Calculations on BaSrAgSb (F$\bar{4}$3m, no. 216) (on the lattice of BaSrAgBi) with DFT-HSE06 yield a calculated band gap of 0.44 eV.

Calculations on InGa$_{2}$BSb$_{4}$ (R3m, no. 160) with DFT-HSE06 yield a calculated band gap of 0.00 eV.

With GLLB-SC, we obtain for γ-TeO$_{2}$ (P2$_{1}$2$_{1}$2$_{1}$, no. 19) (+2.25% shear strain between [010] and [100]) a calculated band gap of 4.95 eV. In the lab, unstrained TeO2 (α, P41212) shows an optical gap of 3.75 eV.

Calculations on YSc$_{2}$Te$_{3}$ (P$\bar{3}$m1, no. 164) with HSE12s yield a calculated band gap of 0.00 eV.

Calculations on Ta$_{3}$Au (Cmmm, no. 65) (at 8 GPa) with DFT-PBEsol yield a calculated band gap of 0.00 eV. When Ta3Au (A15, Pm-3n) at ambient pressure is measured, the band gap is 0 eV (a metal, no gap).

Calculations on Zn2Cd3S3Te2 (R3m) with SCAN0 yield a calculated band gap of 1.54 eV.

Calculations on KAgPtF$_{6}$ (P312, no. 149) with DD-r²SCANH yield a calculated band gap of 6.40 eV.

Calculations on Ti$_{4}$In$_{2}$Sn$_{5}$Ge (Cm, no. 8) with TM yield a calculated band gap of 0.00 eV.

Calculations on Sc$_{3}$PtGa$_{5}$ (P$\bar{6}$2m, no. 189) with SCAN+rVV10 yield a calculated band gap of 0.00 eV.

Calculations on CuGa$_{4}$MnSe$_{8}$ (R3m, no. 160) with DFT-HSE06 yield a calculated band gap of 0.00 eV.

With DFT-HSE06, we obtain for La$_{3}$LuNi$_{4}$Sn$_{2}$ (Amm2, no. 38) a calculated band gap of 0.00 eV.

Calculations on stannite Cu2CdSnSe4 (I-42m) (+4.5% shear strain between [100] and [001]) with DFT-HSE06 yield a calculated band gap of 0.55 eV. Experimentally, unstrained Cu2CdSnSe4 (I-42m) has a band gap of 0.89 eV.

With BLYP+U, we obtain for NpCuPO (P4/nmm, no. 129) (+2.4% uniaxial strain along [001]) a calculated band gap of 0.00 eV.

With DFT-HSE06, we obtain for Fr$_{2}$TeCl$_{6}$ (Fm$\bar{3}$m, no. 225) (+0.8% biaxial strain in the (110) plane) a calculated band gap of 3.62 eV.

Calculations on ScAs3Se4Te2 (Cm) with HSE06+D3(BJ) yield a calculated band gap of 0.96 eV.

Calculations on MnB$_{4}$ (Pnnm, no. 58) (+1.5% uniaxial strain along [100]) with DFT-PBEsol yield a calculated band gap of 0.00 eV.

Calculations on Pb$_{4}$GeTe$_{5}$ (I4, no. 79) with GLLB-SC yield a calculated band gap of 1.63 eV.

Calculations on La$_{2}$Ni$_{4}$Sb$_{2}$CN (C2/m, no. 12) (+1.5% uniaxial strain along [010]) with r²SCAN+SOC yield a calculated band gap of 0.00 eV.

With DFT-PBEsol, we obtain for KUF$_{6}$ (R$\bar{3}$, no. 148) a calculated band gap of 0.81 eV.

With mTASK, we obtain for CsNa$_{2}$TaSe$_{3}$O (Cm, no. 8) (at 2 GPa) a calculated band gap of 3.86 eV.

With r²SCAN+D3(BJ), we obtain for ordered In$_{0.75}$Ga$_{0.25}$As (I4/mmm, no. 139) (at 0.5 GPa) a calculated band gap of 0.00 eV. In experiments on In0.75Ga0.25As (alloy, F-43m) at ambient pressure, the band gap is 0.57 eV (12 K, band-to-band photoluminescence peak).

Calculations on rhombohedral Bi$_{2}$Se$_{3}$ (R$\bar{3}$m, no. 166) (-1.5% uniaxial strain along [1-100]) with DFT (LDA) yield a calculated band gap of 0.31 eV. In the lab, unstrained Bi2Se3 (tetradymite, R-3m) shows a band gap of 0.27 eV (298 K).

With DFT-r2SCAN, we obtain for Cu$_{3}$P$_{2}$ (P4$_{2}$/nmc, no. 137) a calculated band gap of 0.00 eV.

With TPSSh, we obtain for antiperovskite Sr3SnO (Pm-3m) (-1% biaxial strain in the (001) plane) (remark: doubtful: the k-points may have missed a band edge, or a crossing of bands) a calculated band gap of 0.21 eV.

Calculations on BaCuPO4 (I-4) with DFT-HSE06 (remark: doubtful: it relaxed to a cell whose proportions differ from the given one's by over 8%) yield a calculated band gap of 3.22 eV.

Calculations on CsSrH$_{3}$ (Pm$\bar{3}$m, no. 221) (+2% uniaxial strain along [001], other dimensions held) with HSE06@PBE yield a calculated band gap of 3.80 eV.

With DFT-PBEsol, we obtain for Hg$_{5}$ZnS$_{4}$TeSe (Pm, no. 6) (at 1 GPa) a calculated band gap of 0.00 eV.

With B1WC, we obtain for SO$_{2}$ (Aea2, no. 41) (+1.6% uniaxial strain along [100], other dimensions held) a calculated band gap of 4.42 eV.

With QSGW, we obtain for Ag2HfSO6 (Fm-3m) a calculated band gap of 4.33 eV.

Calculations on ordered VS$_{0.5}$Se$_{1.5}$ (Pmn2$_{1}$, no. 31) (+3% biaxial strain in the (001) plane) with rev-vdW-DF2 yield a calculated band gap of 0.00 eV.

Calculations on LaLuCu2O6 (R32) (at 12 GPa) with sX-LDA yield a calculated band gap of 0.00 eV.

With GW (G₀W₀@r²SCAN), we obtain for orthorhombic I (Cmce, no. 64) a calculated band gap of 1.67 eV. As measured, I (Cmce) has a band gap of 1.3 eV.